Computed values

## TiPtSe2Te2 (#156), +3% [1-100] uniaxial strain
r2SCAN+D3(BJ) results
unit cell dimension a: 3.859 Å
unit-cell parameter c: 11.68 Å
ρ_calc: 7.368 g cm⁻³
average distance from each atom to its closest neighbor: 2.610 Å
shortest bond length from Ti to its first coordination sphere: 2.563 Å
maximum distance from Ti to its first-shell neighbors: 2.822 Å

## Ag8Ga (I4/mmm)
DFT (r2SCAN) results
unit cell dimension a: 8.620 Å
unit-cell parameter c: 4.155 Å
ρ_calc: 10.03 g cm⁻³
average distance from each atom to its closest neighbor: 2.853 Å

## Li2CN2 (#139), -0.5% (001) biaxial strain
DFT (PBEsol) results
unit cell dimension a: 3.640 Å
unit-cell parameter c: 8.721 Å
ρ_calc: 1.550 g cm⁻³
average distance from each atom to its closest neighbor: 1.561 Å
shortest bond length from N to its first coordination sphere: 1.235 Å
maximum distance from N to its first-shell neighbors: 1.235 Å
observed: unstrained Li2CN2 (I4/mmm): a = 3.687, c = 8.668 Å (diffraction); unstrained Li2CN2 (tetragonal, I4/mmm): density 1.51 g/cm³

## Cr3WB4 (Pc)
DFT (r2SCAN) results
unit cell dimension a: 4.200 Å
b: 4.200 Å
unit-cell parameter c: 8.277 Å
ρ_calc: 9.008 g cm⁻³
average distance from each atom to its closest neighbor: 1.989 Å
angle between the a and c axes of the conventional cell: 104.7 °

## TaTi2S2Se4 (#8), -1.5% (001) biaxial strain
r2SCAN+D3(BJ) results
unit cell dimension a: 5.933 Å
b: 10.27 Å
unit-cell parameter c: 6.089 Å
ρ_calc: 5.877 g cm⁻³
average distance from each atom to its closest neighbor: 2.472 Å
shortest bond length from Ta to its first coordination sphere: 2.423 Å

## 4H hexagonal Ag, +1% [11-20] uniaxial strain
DFT (r2SCAN) results
unit cell dimension a: 2.883 Å
unit-cell parameter c: 9.559 Å
ρ_calc: 10.33 g cm⁻³
average distance from each atom to its closest neighbor: 2.883 Å
shortest bond length from Ag to its first coordination sphere: 2.883 Å
mean transverse normal strain: -0.421 %
observed: unstrained Ag (Fm-3m): density 10.5 g/cm³ (pure); unstrained Ag (P63/mmc): a = 2.886, c = 10 Å (diffraction)

## BaPtZnGa2 (#119)
DFT (r2SCAN) results
unit cell dimension a: 4.550 Å
unit-cell parameter c: 10.56 Å
ρ_calc: 8.162 g cm⁻³
average distance from each atom to its closest neighbor: 2.747 Å

## CrOCl, freestanding sheet
DFT (r2SCAN) results
unit cell dimension a: 3.190 Å
b: 3.868 Å
average distance from each atom to its closest neighbor: 2.096 Å
thickness d from the bottommost to the topmost atom: 5.072 Å
shortest bond length from Cl to its first coordination sphere: 2.325 Å
maximum distance from Cl to its first-shell neighbors: 2.325 Å

## Mg4Ge3Se5Te2 (#160)
hybrid DFT (HSE06) results
unit cell dimension a: 4.007 Å
unit-cell parameter c: 68.46 Å
ρ_calc: 5.052 g cm⁻³
average distance from each atom to its closest neighbor: 2.804 Å
shortest bond length from Se to its first coordination sphere: 2.767 Å
maximum distance from Se to its first-shell neighbors: 2.837 Å

## Sc4Al3N7 (#160)
hybrid DFT (HSE06) results
unit cell dimension a: 3.049 Å
unit-cell parameter c: 52.05 Å
ρ_calc: 4.266 g cm⁻³
average distance from each atom to its closest neighbor: 2.137 Å

## Mg5HgS4Se2 (#156), -3% (11-20) biaxial strain
hybrid DFT (HSE06) results
unit cell dimension a: 4.066 Å
unit-cell parameter c: 19.26 Å
ρ_calc: 3.553 g cm⁻³
average distance from each atom to its closest neighbor: 2.454 Å
shortest bond length from Hg to its first coordination sphere: 2.529 Å
maximum distance from Hg to its first-shell neighbors: 2.659 Å

## BaSrCl4 (#123), +0.8% (110) biaxial strain
hybrid DFT (HSE06) results
unit cell dimension a: 5.076 Å
unit-cell parameter c: 7.264 Å
ρ_calc: 3.253 g cm⁻³
average distance from each atom to its closest neighbor: 3.094 Å
shortest bond length from Ba to its first coordination sphere: 3.163 Å
maximum distance from Ba to its first-shell neighbors: 3.163 Å

## Sc5Pt4Li (P4/mmm), -0.8% biaxial strain in the (001) plane
DFT (r2SCAN) results
unit cell dimension a: 3.346 Å
unit-cell parameter c: 16.19 Å
ρ_calc: 9.272 g cm⁻³
average distance from each atom to its closest neighbor: 2.840 Å
shortest bond length from Li to its first coordination sphere: 2.988 Å
maximum distance from Li to its first-shell neighbors: 3.346 Å

## OsGaO4 (P21/c), -0.5% biaxial strain in the (100) plane
DFT (r2SCAN) results
unit cell dimension a: 5.475 Å
b: 4.490 Å
unit-cell parameter c: 5.449 Å
ρ_calc: 8.634 g cm⁻³
average distance from each atom to its closest neighbor: 1.935 Å
shortest bond length from Os to its first coordination sphere: 1.914 Å

## Fe6PtPdNi2 (#99), -4.5% (001) biaxial strain
DFT (PBEsol) results
unit cell dimension a: 2.530 Å
unit-cell parameter c: 18.43 Å
ρ_calc: 10.61 g cm⁻³
average distance from each atom to its closest neighbor: 2.499 Å
shortest bond length from Ni to its first coordination sphere: 2.471 Å
maximum distance from Ni to its first-shell neighbors: 2.530 Å

## ReAgF6 (#148)
DFT (r2SCAN) results
remark: doubtful
unit cell dimension a: 5.209 Å
unit-cell parameter c: 15.10 Å